Computed values

Within PET-OMat-S (machine-learned potential), a (101̄0)-oriented surface of Zr₃Ir₂RhGa₃ in P6̄2m, #189 (12.4-Å-thick slab) is found to have a surface energy of 1.93 J/m².
ordered ZnSiP₁.₅Sb₀.₅ in C2, #5 was studied in hybrid DFT (HSE06), where its formation energy equals -0.26 eV per atom.
Within MACE-MPA-0 (machine-learned potential), zirconium substituting for hafnium in Hf₂PdCu in P4/mmm, #123 (substitution level 1/16) is found to have a substitution energy of 0.01 eV.
Within DFT (r2SCAN), La₂Ru₂Ga₂C in C2/m, #12 is found to have a shortest distance between two atoms of 1.867 Å.
PuGa₃ in R3̄m, #166 was studied in DFT (r2SCAN), where its density of states within about 0.4 eV of the Fermi level equals 0.884 states/eV per atom and its largest spin moment on one atom equals 5.007 μB.
Within DFT (r2SCAN), a (100)-oriented surface of GaAlBAs₃ in Imm2, #44 (9.4-Å-thick slab) is found to have an electron affinity of 4.78 eV.
Within DFT (PBEsol), Gd substituting for La in SrLaRh5As2 in P4/mmm (1 in 4) is found to have a substitution energy of -0.36 eV.
Potassium substituting for barium in BaLaTi₂O₅ in P4/mmm, #123 (substitution level 1/4) was studied in PBEsol+DMFT, where its largest lasting moment of a d shell in the paramagnet equals 0.168 μB and its largest instantaneous moment of a d shell equals 1.316 μB.
Within PET-OMAD-S (machine-learned potential), a neutral carbon vacancy (next to 5 Hf and 1 Ta) in Hf₅Ta₂C₇ in P1̄, #2 (28 atoms per supercell, pure elements as reference) is found to have a formation energy of 1.56 eV.
Cu substituting for Pt (4-fold site) in Ca2TiPt3Si4 in C222 (1 in 9) was studied in DFT (PBEsol), where its density of states within about 0.4 eV of the Fermi level equals 0.462 states/eV per atom.
Germanium substituting for silicon (site 2 of 4) in Pd₃NiSi₄ in Pm, #6 (substitution level 1/16) was studied in DFT (PBEsol), where its substitution energy equals 0.31 eV.
As measured, bulk In3PAs2 (alloy, F-43m) has a band gap of 0.7 eV (0 K, transmission edge and photoluminescence). A (100)-oriented surface of In₃PAs₂ in Imm2, #44 (4.3-Å-thick slab) was studied in hybrid DFT (HSE06), where its calculated band gap equals 2.32 eV.
Within PET-MAD-S 1.6 (machine-learned potential), a (100)-oriented surface of Ti₅Zn₂Al in I4/mmm, #139 (7.9-Å-thick slab) is found to have a surface energy of 2.02 J/m².
Within DFT (PBEsol), the (11-20) surface of NbInS2 in P-6m2 (8.2 Å film) is found to have a surface energy of 1.29 J/m².
Within hybrid DFT (HSE06), neutral oxygen at an interstitial site in Nb₂RuPd₅ in Pbam, #55 (32 atoms per supercell, pure elements as reference) (remark: doubtful: it includes the strain energy of another functional's geometry) is found to have a formation energy of -0.68 eV.
Within hybrid DFT (HSE06), a (100)-oriented surface of Y₂ZrCo₂ in Immm, #71 (7.5-Å-thick slab) is found to have a density of states within about 0.2 eV of the Fermi level of 0.776 states/eV per atom.
Within DFT (r2SCAN), MgZrNb2O8 in P2 is found to have a lattice constant a of 4.816 Å, a lattice constant b of 5.701 Å and a lattice constant c of 5.082 Å.
Within DFT (PBEsol), a (100)-oriented surface of Nb₂Fe in I4/mmm, #139 (6.2-Å-thick slab) is found to have a density of states within about 0.2 eV of the Fermi level of 1.233 states/eV per atom, a spin polarisation near the Fermi level of -3.69 % and a largest spin moment on one atom of 1.376 μB.
A neutral gallium vacancy (site 1 of 4) in ordered Ga₀.₈Al₀.₂As₀.₂Sb₀.₈ in Imm2, #44 (30 atoms per supercell, pure elements as reference) was studied in DFT (r2SCAN), where its formation energy equals 2.95 eV.
Within hybrid DFT (HSE06), arsenic substituting for bismuth (site 1 of 3) in ordered Hf₀.₂₅Zr₀.₇₅Bi in Pmmn, #59 (substitution level 1/16) is found to have a substitution energy of -1.33 eV.
Within DFT (PBEsol), a neutral gold vacancy in Y₂AuZn in P4/mmm, #123 (32-site supercell) is found to have a density of states within about 0.4 eV of the Fermi level of 0.770 states/eV per atom.
Within DFT (r2SCAN), a (112̄0)-oriented surface of RuNi₃Cu₂ in P3m1, #156 (7.6-Å-thick slab) (remark: doubtful) is found to have a surface energy of 2.21 J/m².
ordered Pt₄Zn₀.₅Cd₂.₅Al in Amm2, #38 was studied in DFT (PBEsol), where its calculated band gap equals 0.00 eV.
Within DFT (r2SCAN), B₄PAsSb₂ in Pmm2, #25 is found to have a lattice constant a of 3.500 Å, a lattice constant b of 3.501 Å and a lattice constant c of 9.960 Å.